Benchmark for C15 YIr2 (Fd-3m)

Volume
- calculated, MS2: 17.58 Å³/atom
- calculated, rVV10: 18.67 Å³/atom
- calculated, DFT (PBE): 18.14 Å³/atom
- calculated, revTPSS: 17.59 Å³/atom
- calculated, PBE0: 17.7 Å³/atom
- calculated, r2SCAN meta-GGA: 17.85 Å³/atom
- calculated, rev-vdW-DF2: 17.87 Å³/atom
- calculated, MACE-MPA-0 (machine-learned potential): 18.18 Å³/atom
- calculated, DFT (PBEsol): 17.53 Å³/atom
- calculated, vdW-DF-cx: 17.61 Å³/atom
- calculated, r2SCAN+D3: 17.64 Å³/atom
- calculated, DFT-LDA: 17.11 Å³/atom
- calculated, revPBE+D3: 17.46 Å³/atom
- calculated, HSE06 hybrid DFT: 17.68 Å³/atom
- experiment: 17.75 Å³/atom (diffraction)
- experiment: 17.58 Å³/atom (diffraction)

Superconducting temperature
- calculated, PBEsol + SOC: 3.6 K
- calculated, PBEsol + SOC, by McMillan's formula: 3.9 K
- calculated, isotropic Eliashberg theory in PBEsol: 0 K
- calculated, anisotropic Eliashberg theory in PBEsol: 0 K
- calculated, r2SCAN meta-GGA: 0 K
- calculated, PBEsol + SOC, by Allen and Dynes formula: 4 K
- experiment: 2.18 K
- experiment: 1.38 K
- experiment: 2.1 K (Laves)

Band gap
- calculated, LDA (VWN): 0.00 eV
- calculated, HSE06 hybrid DFT: 0.00 eV
- calculated, PBE+rVV10L: 0.00 eV
- calculated, r2SCAN meta-GGA: 0.00 eV
- calculated, DFT (PBEsol): 0.00 eV
- calculated, MS2: 0.00 eV
- calculated, PW91: 0.00 eV
- calculated, optB86b-vdW: 0.00 eV
- calculated, rSCAN: 0.00 eV
- calculated, DFT-LDA: 0.00 eV
- calculated, revPBE: 0.00 eV
- calculated, r2SCAN+rVV10: 0.00 eV
- calculated, rMS-RPBEl: 0.00 eV
- calculated, DFT (PBE): 0.00 eV
- experiment: 0 eV (a metal, no gap)